Simulation summary

When the Cuᵢ–La(Al) center in alpha-aluminum oxide is calculated with r2SCAN, the metastable transition level above valence band (+1/0) is 6.32 eV.
Experiment gives Cd4SiS6 (Cc) a volume of 22.78 Å³/atom (diffraction). We ran r2SCAN on monoclinic Cd₄SiS₆ [Cc, monoclinic] and found that its volume is 23.4 Å³/atom.
We ran r2SCAN on the (100) Cr3Si-type V₃Pt surface (terminated by a half-occupied layer of V, with V₂Pt beneath) and found that its moment within spheres of topmost atoms (V) is 0.00 μB.
We ran r2SCAN on the Cl(C)–Be(Si) center in 4H-silicon carbide [P6₃mc, hexagonal] and found that its binding energy (positive if they attract) (Be_Si(-2) + Cl_C(+3) → Be_Si–Cl_C(+1)) is 4.47 eV, its binding energy (positive if they attract) (Be_Si(-2) + Cl_C(+2) → Be_Si–Cl_C(0)) is 3.68 eV and its binding energy (positive if they attract) (Be_Si(-2) + Cl_C(+1) → Be_Si–Cl_C(-1)) is 3.02 eV.
We ran r2SCAN+U on the (010) monoclinic nickel tungstate surface (terminated by 2 O, with Ni beneath, from the bulk band edges) and found that its electron affinity is 3.80 eV.
When a random alloy of GdV₀.₅Ga₀.₅O₃ [Pnma, orthorhombic] is calculated with r2SCAN+U, the formation energy is -3.13 eV/atom.
When the (101̄0) hexagonal La₃CuSnS₇ surface [P6₃, hexagonal] (S-terminated, with S and La beneath, from the bulk band edges) is calculated with HSE06, the electron affinity is 3.25 eV.
We ran r2SCAN+rVV10 on a random alloy of Cu₂HgSnTeS₃ [I4̄2m, tetragonal] and found that its mixing energy is 26.9 meV/atom, its interaction parameter is 0.287 eV per shared site, its density is 6.05 g/cm³ and its volume above Vegard's law is -0.1 %.
We ran HSE06 on C on N's site next to O on N's site in BN [F-43m] (remark: at or just beyond a band edge in HSE06) and found that its transition level above valence band (0/-2) is 5.96 eV and its transition level below conduction band (0/-2) is -0.16 eV.
Experiment gives Cu2O (Pn-3m) an ionisation energy of 5.15 eV (photoemission threshold). When the (101) tetragonal copper(I) oxide surface [I4₁/amd, tetragonal] (Cu-terminated, with Cu and O beneath, from the bulk band edges) is calculated with HSE06, the ionization potential is 5.69 eV.
When CuAsCl [R-3m] is calculated with r2SCAN+rVV10, the exfoliation energy is 16.6 meV/Å², the exfoliation energy is 32 meV/atom, the layer ionisation energy is 6.16 eV, the layer electron affinity is 5.48 eV and the layer thickness between outermost nuclei is 7.76 Å.
We ran r2SCAN on the (130) surface of NaZn(SO4)F [C2/c] (ending in 2 O over OF) and found that its surface energy is 0.52 J/m2.
When the (001) surface of SrCaNi(PO4)2 [P-1] (ending in Ni over O) is calculated with r2SCAN+U, the moment within spheres of topmost atoms (Ni) is 1.66 μB.
We ran r2SCAN on orthorhombic BaSi₂O₂N₂ [Pbcn, orthorhombic] and found that its formation energy is -2.29 eV/atom.
When the (101) tetragonal iron trialuminide surface [P4₂/mnm, tetragonal] (Fe-terminated, with Al beneath, from the bulk band edges) is calculated with HSE06, the electron affinity is 4.71 eV.
We ran r2SCAN on the (010) orthorhombic ordered Hf₀.₅Zr₁.₅Ga surface [Fmm2, orthorhombic] (Zr-terminated, with 2 Ga beneath) and found that its work function is 3.33 eV.
When the (0001) hexagonal Ho₅Sb₃ surface [P6₃/mcm, hexagonal] (terminated by a half-occupied layer of Ho, with Ho₃Sb₃ beneath) is calculated with r2SCAN+rVV10, the work function is 2.89 eV.
We ran r2SCAN+rVV10 on the (100) tetragonal ordered CdTe₀.₅Se₀.₅ surface [P4̄m2, tetragonal] (terminated by a half-occupied layer of CdTe, with CdSe beneath) and found that its outer atoms move out from slab middle (Cd) is -0.69 Å and its outer atoms move out from slab middle (Te) is 0.32 Å.
When a V(Zn) center in orthorhombic ZnGaAlO₄ [Imma, orthorhombic] is calculated with DD-RSH-CAM, the transition level above valence band (-1/-2) is 3.00 eV and the transition level below conduction band (-1/-2) is 3.78 eV.
We ran r2SCAN+U on the (210) surface of NiO [Fm-3m] (ending in NiO over NiO) and found that its moment within spheres of topmost atoms (Ni) is 1.59 μB.
When a V(Bi) center in Aurivillius-phase Bi₂W₂O₉ [Pbcn, orthorhombic] (in the growth environment that most promotes this defect) is calculated with r2SCAN with HSE06 band edges (remark: further charges may be stable), the formation energy with Fermi level at valence band top (charge +2) is 2.07 eV, the formation energy with Fermi level at valence band top (charge +1) is 2.97 eV, the formation energy with Fermi level at valence band top (charge 0) is 4.70 eV, the formation energy with Fermi level at valence band top (charge -1) is 6.25 eV and the formation energy with Fermi level at valence band top (charge -3) is 8.13 eV.
We ran r2SCAN on a self-trapped electron in monoclinic Cu₃GaAl₂Se₆ [C2, monoclinic] (remark: no self-trapped carrier was found) and found that its trapping energy is 0.00 eV.
We ran r2SCAN with HSE06 band edges on a V(Rh) center in skutterudite Rh₂Ge₃Se₃ (18f (0.0, 0.5, 0.25)) and found that its unpaired electrons (charge -1) is 0.00, its unpaired electrons (charge -2) is 1 and its unpaired electrons (charge -3) is 0.00.
We ran r2SCAN with HSE06 band edges on an O(F) center in orthorhombic barium magnesium fluoride [Cmc2₁, orthorhombic] (position 4a, x/a = 0, y/b = 0.48, z/c = 0.35) and found that its zero phonon line (electron capture at charge 0) is 5.00 eV, its relaxation energy (electron capture at charge 0) is 1.89 eV, its mean phonon energy (electron capture at charge 0) is 44 meV, its lower bound on the Huang Rhys factor (electron capture at charge 0) is 42.8, its classical barrier to nonradiative capture (electron capture at charge 0) is 1.27 eV and its emission peak if radiative (electron capture at charge 0) is 3.10 eV.